Computed values

Q: What does PET-OMat-S (machine-learned potential) give for Pd5Ag2Sb in I4/mmm?
A: The V/N is 16.5 A^3/atom.

Q: What does DFT (r2SCAN) give for Ir4Cd3Si in I4/mmm?
A: The V/N is 15.6 A^3/atom.

Q: What does r2SCAN+D3(BJ) give for triclinic C10H12O8 in P-1 (under 4.5 GPa)?
A: The V/N is 7.9 A^3/atom.
Measurements on C10H12O8 (P-1) at ambient pressure find a volume of 9.93 Å³/atom (295 K, diffraction).

Q: What does DFT (r2SCAN) give for orthorhombic intermetallic V2Fe3Pt3 in Pmmm (remark: doubtful)?
A: The V/N is 13.7 A^3/atom.